Calculated properties

B2 RuHf in Pm-3m, cubic / RPBE / V/N: 17.5 A^3/atom [experiment: volume = 16.77 Å³/atom (diffraction)]
marcasite-type OsP2 / GGA-PBEsol / V/N: 14.6 A^3/atom [experiment: volume = 14.45 Å³/atom (120 K, diffraction)]
Magnéli phase Ti4O7 / PET-OMat (a learned potential that was trained on PBE), at its own relaxed structure and not DFT's / V/N: 10.8 A^3/atom [experiment: volume = 10.59 Å³/atom (diffraction)]
CaB4O7 in P21/c, monoclinic / r²SCAN / V/N: 9.9 A^3/atom
PrB6 in Pm-3m, cubic / vdW-DF2 / V/N: 10.4 A^3/atom [experiment: volume = 10.00 Å³/atom (diffraction)]
BaTm2ZnO5 in Pnma / r2SCAN+rVV10 / V/N: 13.1 A^3/atom [experiment: volume = 13.57 Å³/atom (diffraction)]
iridarsenite (IrAs2) / HSE06 / V/N: 17.4 A^3/atom [experiment: volume = 17.34 Å³/atom (diffraction)]
TaNi3 in P21/m / OFR2 / V/N: 11.9 A^3/atom [experiment: TaNi3 (Pmmn): volume = 12.34 Å³/atom (diffraction)]
demicheleite-(Br) (BiSBr) in Pnma, orthorhombic / PBE+D3 / V/N: 26.8 A^3/atom [experiment: volume = 26.00 Å³/atom (diffraction)]
ReCl3 in R-3m, rhombohedral / revTPSS (remark: it relaxed far from the starting structure) / V/N: 35.1 A^3/atom [experiment: volume = 26.13 Å³/atom (diffraction)]
WCaO4 in I41/a, tetragonal / GGA-PBE / V/N: 13.5 A^3/atom [experiment: volume = 13.03 Å³/atom (diffraction)]
calcite-type CoCO3 / r2SCAN+D3 (remark: D3 may have made this false) / V/N: 9.2 A^3/atom [experiment: volume = 9.37 Å³/atom (diffraction)]
orthoferrite YbFeO3 in Pnma / HSEsol / V/N: 10.7 A^3/atom [experiment: volume = 11.01 Å³/atom (diffraction)]
Hg3Tl2Te4 in C2/c, monoclinic / r²SCAN / V/N: 33.9 A^3/atom [experiment: volume = 31.42 Å³/atom (293 K, diffraction)]
LiAlO2 in P41212 / vdW-DF3-opt2 / V/N: 10.5 A^3/atom [experiment: volume = 10.52 Å³/atom (diffraction)]
CsSbS2 in P21/c, monoclinic / r2SCAN0 / V/N: 34.0 A^3/atom [experiment: volume = 32.64 Å³/atom (diffraction)]
MnNa2Ge2Se6 in I4/mcm, tetragonal / r2SCAN+D3 (remark: D3 may have made this false) / V/N: 25.7 A^3/atom [experiment: volume = 26.19 Å³/atom (153 K, diffraction)]
Mn2BaSb2 in I4/mmm, tetragonal / HSE06 / V/N: 28.9 A^3/atom
CrB-type YSi in Cmcm, orthorhombic / PET-MAD (a learned potential that was trained on r2SCAN), at its own relaxed structure and not DFT's / V/N: 21.7 A^3/atom
Au2Zr in I4/mmm, tetragonal / PET-OMat (a learned potential that was trained on PBE), at its own relaxed structure and not DFT's / V/N: 19.0 A^3/atom
L21 SnVNi2 / B3LYP / V/N: 14.3 A^3/atom [experiment: volume = 13.74 Å³/atom (diffraction)]
Th3Si2 in P4/mbm / revTPSS / V/N: 25.0 A^3/atom [experiment: volume = 25.50 Å³/atom (diffraction)]
B20 FeGe / rev-vdW-DF2 / V/N: 12.4 A^3/atom [experiment: volume = 12.89 Å³/atom (diffraction)]
Na2SO3 in P-3, trigonal / r²SCAN / V/N: 13.0 A^3/atom [experiment: volume = 13.10 Å³/atom (diffraction)]